First-principles data

| Formula | Symmetry | Functional | Remark | Result | measured |
|---|---|---|---|---|---|
| IrAsS | Pca21 | DFT (r2SCAN) | - | D_calc 10.13 g cm⁻³; ⟨d_NN⟩ 2.345 Å; lattice constant a 5.812 Å; unit-cell edge length b 5.816 Å; c-axis lattice parameter 5.807 Å; mean distance between the arsenic site and the 4 closest atoms 2.409 Å | IrAsS (pyrite-type derivative): density 10.23 g/cm³ (298 K, X-ray density) |
| barium indium tantalum oxide Ba2InTaO6 | Fm-3m | DFT (r2SCAN) | - | D_calc 7.728 g cm⁻³; ⟨d_NN⟩ 2.197 Å; lattice constant a 8.305 Å; mean distance between the indium site and the 6 closest atoms 2.163 Å | a = 8.282 Å |
| lithium lead chloride LiPbCl3 | Pm | DFT (r2SCAN) | - | D_calc 3.669 g cm⁻³; ⟨d_NN⟩ 2.462 Å; lattice constant a 5.495 Å; unit-cell edge length b 4.306 Å; c-axis lattice parameter 6.284 Å; conventional unit cell angle β 102.7 ° | - |
| intermetallic RbCs2Bi | Fm-3m | hybrid DFT (HSE06) | - | D_calc 4.572 g cm⁻³; ⟨d_NN⟩ 4.043 Å; lattice constant a 9.337 Å; mean distance between the cesium site and the 8 closest atoms 4.043 Å | - |
| lead zinc selenide PbZnSe2 | I-42d | DFT-PBEsol | - | D_calc 6.990 g cm⁻³; ⟨d_NN⟩ 2.574 Å; lattice constant a 7.025 Å; c-axis lattice parameter 8.291 Å; mean distance between the lead site and the 4 closest atoms 2.983 Å | - |
| indium sulfide In2S3 | C2/c | DFT (r2SCAN) | - | D_calc 4.678 g cm⁻³; ⟨d_NN⟩ 2.553 Å; lattice constant a 6.613 Å; unit-cell edge length b 11.41 Å; c-axis lattice parameter 6.466 Å; conventional unit cell angle β 108.6 ° | In2S3 (I41/amd): density 4.63 g/cm³ |
| TaHf2S2Se4 | P3m1 | r2SCAN+rVV10 | - | D_calc 7.303 g cm⁻³; ⟨d_NN⟩ 2.587 Å; lattice constant a 3.626 Å; c-axis lattice parameter 18.33 Å; mean distance between the hafnium site and the 6 closest atoms 2.617 Å | - |
| Ta2CSi | Pmn2_1 | DFT (r2SCAN) | - | D_calc 11.83 g cm⁻³; ⟨d_NN⟩ 2.259 Å; lattice constant a 3.046 Å; unit-cell edge length b 6.850 Å; c-axis lattice parameter 5.408 Å; average distance from the Ta site to its first coordination shell 2.142 Å | - |
| tin sulfide SnS2 | Ibam | r2SCAN+D3(BJ) | - | D_calc 3.470 g cm⁻³; ⟨d_NN⟩ 2.417 Å; lattice constant a 6.281 Å; unit-cell edge length b 8.645 Å; c-axis lattice parameter 6.446 Å; mean distance between the tin site and the 4 closest atoms 2.417 Å | SnS2 (hexagonal, P-3m1): density 4.5 g/cm³ |
| rubidium silver iodide Rb3AgI4 | Cmmm | DFT (r2SCAN) | - | D_calc 3.973 g cm⁻³; ⟨d_NN⟩ 3.280 Å; lattice constant a 9.969 Å; unit-cell edge length b 14.05 Å; c-axis lattice parameter 5.204 Å; mean distance between the silver site and the 6 closest atoms 3.318 Å | - |
| manganese cadmium nitride Mn3CdN | Pm-3m | DFT (r2SCAN) | not the ground state | D_calc 7.280 g cm⁻³; ⟨d_NN⟩ 2.193 Å; lattice constant a 4.050 Å; mean distance between the cadmium site and the 12 closest atoms 2.864 Å | - |
| Pt3STe3Se2 | R3 | r2SCAN+D3(BJ) | - | D_calc 9.698 g cm⁻³; ⟨d_NN⟩ 2.559 Å; lattice constant a 6.710 Å; c-axis lattice parameter 15.26 Å; average nearest-neighbor distance around Se (CN = 3) 2.585 Å; average nearest-neighbor distance around Te (CN = 3) 2.637 Å | - |
| LaTaGe | P4/nmm | DFT (r2SCAN) | - | D_calc 9.253 g cm⁻³; ⟨d_NN⟩ 2.865 Å; lattice constant a 4.079 Å; c-axis lattice parameter 8.467 Å; mean distance between the tantalum site and the 8 closest atoms 2.818 Å | - |
| indium aluminum arsenide In2AlAs3 | P3m1 | DFT (r2SCAN) | - | D_calc 5.023 g cm⁻³; ⟨d_NN⟩ 2.544 Å; lattice constant a 4.215 Å; c-axis lattice parameter 10.34 Å; mean distance between the arsenic site and the 4 closest atoms 2.584 Å | - |
| potassium gallium oxide KGaO2 | Pna2_1 | DFT (r2SCAN) | - | D_calc 3.822 g cm⁻³; ⟨d_NN⟩ 2.041 Å; lattice constant a 5.526 Å; unit-cell edge length b 8.072 Å; c-axis lattice parameter 5.488 Å; mean distance between the gallium site and the 4 closest atoms 1.846 Å | KGaO2 (Pbca): density 3.78 g/cm³ |
| intermetallic RhCuAl3 | I4mm | DFT-PBEsol | - | D_calc 5.967 g cm⁻³; ⟨d_NN⟩ 2.560 Å; lattice constant a 2.942 Å; c-axis lattice parameter 15.91 Å; mean distance between the rhodium site and the 12 closest atoms 2.688 Å | - |
| NbCu | P4/mmm | DFT (r2SCAN) | - | D_calc 8.790 g cm⁻³; ⟨d_NN⟩ 2.745 Å; lattice constant a 2.745 Å; c-axis lattice parameter 3.922 Å; mean distance between the copper site and the 12 closest atoms 2.755 Å | - |
| cesium silver titanium sulfide Cs2Ag2TiS4 | C222 | DFT (r2SCAN) | - | D_calc 4.283 g cm⁻³; ⟨d_NN⟩ 2.631 Å; lattice constant a 6.077 Å; unit-cell edge length b 13.88 Å; c-axis lattice parameter 6.045 Å; mean distance between the cesium site and the 18 closest atoms 3.962 Å | - |
| Ba2Bi2O2Te3 | C2/m | hybrid DFT (HSE06) | - | D_calc 6.665 g cm⁻³; ⟨d_NN⟩ 2.556 Å; lattice constant a 14.73 Å; unit-cell edge length b 4.388 Å; c-axis lattice parameter 10.09 Å; conventional unit cell angle β 122.2 ° | - |
| Rb2PdCl3Br | Amm2 | hybrid DFT (HSE06) | - | D_calc 3.139 g cm⁻³; ⟨d_NN⟩ 2.648 Å; lattice constant a 4.449 Å; unit-cell edge length b 10.74 Å; c-axis lattice parameter 10.26 Å; mean nearest-neighbor distance d_NN(Cl) 2.318 Å | - |
| intermetallic Ru4AlSn3 | Im-3m | DFT (r2SCAN) | - | D_calc 10.43 g cm⁻³; ⟨d_NN⟩ 2.730 Å; lattice constant a 6.305 Å; average nearest-neighbor distance around Al (CN = 8) 2.730 Å; average nearest-neighbor distance around Sn (CN = 8) 2.730 Å | - |
| AgCuGa2TeS3 | Cm | DFT (r2SCAN) | - | D_calc 5.074 g cm⁻³; ⟨d_NN⟩ 2.365 Å; lattice constant a 7.631 Å; unit-cell edge length b 7.908 Å; c-axis lattice parameter 6.881 Å; conventional unit cell angle β 122.6 ° | - |
| HfAlSe | P4/nmm | DFT (r2SCAN) | - | D_calc 8.145 g cm⁻³; ⟨d_NN⟩ 2.706 Å; lattice constant a 3.675 Å; c-axis lattice parameter 8.587 Å; mean distance between the aluminum site and the 4 closest atoms 2.599 Å | - |
| intermetallic BaSr2CaPt | P4/mmm | DFT (r2SCAN) | - | D_calc 4.249 g cm⁻³; ⟨d_NN⟩ 3.216 Å; lattice constant a 6.070 Å; c-axis lattice parameter 5.810 Å; mean distance between the platinum site and the 6 closest atoms 2.992 Å | - |